First-principles data

[PBE] HfReS₂Se₂ in #187, (0001) plane strained biaxially by -2.4%: mean density of states in a window of roughly ±0.2 eV centred on EF = 0.530 states/eV per atom
[PBEsol] Al2Cu in I4/mmm: volume = 14.3 Å^3/atom [lab value: Al2Cu (I4/mcm): volume = 14.96 Å³/atom (diffraction)]
[PBE] Al2Mo in P-3m1: mean density of states in a window of roughly ±0.2 eV centred on EF = 0.564 states/eV per atom, avg. Fermi velocity vF = 4.289 10⁵ m/s
[SevenNet-0 (machine-learned potential)] LaInPb in #109: formation energy from the elements = -0.41 eV per atom
[PBEsol] ordered Ge₀.₇₅Si₀.₂₅O₂ in #148, (0001) plane strained biaxially by -2.4% (remark: without LO-TO splitting): ω_max(Γ) = 787 cm-1
[LDA] 21R-zinc sulfide, initial space group R3m, form 1: theoretical band gap Eg = 1.93 eV [lab value: ZnS (zinc blende, F-43m): band gap = 3.7 eV]
[PBEsol] LiBr in F-43m: theoretical band gap Eg = 4.86 eV [lab value: LiBr (Fm-3m): band gap = 7.6 eV]
[PBEsol] LiHNb₂O₆ in #146, under 3 GPa: theoretical band gap Eg = 2.96 eV